Computed values

MACE-MPA-0 (machine-learned potential) predicts that Cs2Zn3N2Te (P6/mmm) has a lowest zone-centre optic mode frequency (negative when imaginary) of -70.12 cm⁻¹.
MS2 gives alpha-lithium gallate (remark: doubtful: it includes the strain energy of another functional's geometry) a ΔHf of -2.02 eV/atom.
PBE predicts that ordered W0.75Mo0.25O3 (Cmmm) has a V/N of 14.0 Å^3/atom.
PET-MAD-S 1.6 (machine-learned potential) predicts that Na2LiAs3S6 (P2/m) has a polycrystalline shear modulus in the Voigt-Reuss-Hill approximation of 36.84 GPa, an E_Hill of 92.61 GPa, a polycrystalline Poisson's ratio ν (Hill average) of 0.257, a longitudinal sound speed in the polycrystalline material of 5.612 km/s, a shear sound speed (polycrystalline) of 3.210 km/s and an elastic Debye temperature θD of 403.7 K.
EAM (force field) gives FeCoNi (Imm2) (+0.5% uniaxial deformation along [010]) a V/N of 11.2 Å^3/atom.
PBE predicts that ThCr2Si2-type LaCo2P2 has a net magnetic moment μ of 0.16 Bohr magnetons per atom. In experiments on it, the net moment is 0.184 μB/atom (at 2 K, from Arrott plots of the magnetisation, on a single crystal).
PW91 predicts that LaScBr4Cl2 (Pm) (-0.75% uniaxial deformation along [001]) (remark: doubtful: the cell may not be fully relaxed) has an electron effective mass of 2.13 m_0.
HSE06 gives a free-standing 2D crystal of Sc2BiSbSe4Te2 (isotropic in-plane strain of -1%) a calculated bandgap of 1.77 eV.
r2SCAN gives B1 lanthanum monosulfide an elastic stiffness coefficient c44 of 24.74 GPa, a polycrystalline Poisson's ratio ν (Hill average) of 0.282, a longitudinal sound speed in the polycrystalline material of 5.015 km/s, a shear sound speed (polycrystalline) of 2.761 km/s and an elastic Debye temperature θD of 311.5 K. Experimentally, LaS (Fm-3m) has a Debye temperature of 276 K (NaCl type, calorimetric, from specific heat at helium temperatures).
PBEsol gives MnFeCo3Ni3 (P-4m2) a ΔHf of -0.02 eV/atom.
Stillinger-Weber (force field) gives ordered Zn0.25Cd0.75S (Amm2) (Ima2 configuration) an energy per atom referenced to the P-43m atomic arrangement of 2.823 meV per atom.
PBE gives ordered NiGe0.5Si0.5 (P21/m) a N(EF) of 0.269 states/eV per atom.
LAK gives ordered Nb0.5Ta0.5C (P4/mmm) a V/N of 11.5 Å^3/atom.
GLLB-SC predicts that rock-salt magnesium sulfide (Fm-3m) (under biaxial strain of +2% in the (001) plane, other dimensions fixed) has an electron effective mass of 0.40 m_0.
MACE-MPA-0 (machine-learned potential) predicts that CuZn5O6 (Cm) has a bulk elastic modulus of 127 GPa.
PBE gives ZnSiN2 (P3m1) (+1% uniaxial strain along [0001]) a total energy per atom referenced to zero strain of 1.062 meV per atom and a uniaxial normal stress (compression negative) of 3.099 GPa.